DFT results

Within DFT (PBEsol), RhRu₃ (space group No. 187) is found to have a C13 of 186.4 GPa, a C33 of 657.2 GPa, a C44 of 159.4 GPa, an isotropically averaged Drude plasma energy of 7.505 eV, an ωp (basal plane) of 8.020 eV and a c-axis unscreened plasma energy of 6.351 eV.

Within DFT (PBEsol), rock-salt CaTe (space group Fm-3m) (at 1 GPa) is found to have a cell volume per atom of 30.4 A^3/atom. Measurements on CaTe (Fm-3m) at ambient pressure find a volume of 31.93 Å³/atom (diffraction).

cubic Rb₂S (at 4 GPa) was studied in DFT (PBEsol) (remark: without LO-TO splitting), where its maximum zone-center phonon frequency (no LO-TO splitting) equals 198 cm⁻¹.

B2NP (space group P3m1) was studied in DFT-LDA, where its lowest zone-center optical phonon frequency (negative if imaginary) equals 271.3 cm⁻¹.

Within r2SCAN+D3(BJ)-ATM, CHf₂O (space group No. 160) (remark: doubtful: it includes the strain energy of another functional's geometry) is found to have a heat of formation of -1.55 eV atom⁻¹.

α-Sn (-2.4% axial strain along [110] at fixed cross-section) was studied in r2SCAN meta-GGA, where its mean distance to the closest neighbouring atom equals 2.814 Å, its smallest first-neighbour distance of tin equals 2.814 Å and its d_max from Sn to its first coordination shell equals 2.829 Å.

Within r2SCAN meta-GGA, NiAs-type SnCu (space group P63/mmc) (-1.2% biaxial strain in the (0001) plane) is found to have a DOS near EF (about ±0.2 eV) of 0.300 states/eV per atom, a Fermi-surface average of vF of 11.64 10⁵ m/s, an isotropically averaged Drude plasma energy of 8.257 eV, an ωp (basal plane) of 8.596 eV, a c-axis unscreened plasma energy of 7.535 eV and a directionally averaged resistivity–mean free path product of 9.206 10⁻¹⁶ Ω m².

Within PET-OMAD-S (machine-learned potential), LuTl₃ (space group No. 221) (remark: without LO-TO splitting) is found to have a maximum zone-center phonon frequency (no LO-TO splitting) of 98 cm⁻¹.

Within DFT (PBEsol), C15 HfZn₂ (space group No. 227) is found to have a bulk resistivity at room temperature of 68.9 μΩ·cm.

wurtzite SeZn (space group No. 186) was studied in PET-OMAD-S (machine-learned potential), where its cell volume per atom equals 22.4 A^3/atom. Experimentally, SeZn (P63mc) has a volume of 22.39 Å³/atom (diffraction).

Within DFT (PBEsol), TiTaNbC3 (space group I4mm) is found to have a DOS near EF (about ±0.2 eV) of 0.323 states/eV per atom, an isotropic shear modulus μ (Hill approximation) of 223.7 GPa, a Young's modulus (Voigt–Reuss–Hill average) of 541.4 GPa, a C11 of 597.1 GPa, a C12 of 218.8 GPa and a C13 of 122.1 GPa.

ScGaAl2N4 (space group P4mm) was studied in DFT (PBE), where its heat of formation equals -0.99 eV atom⁻¹.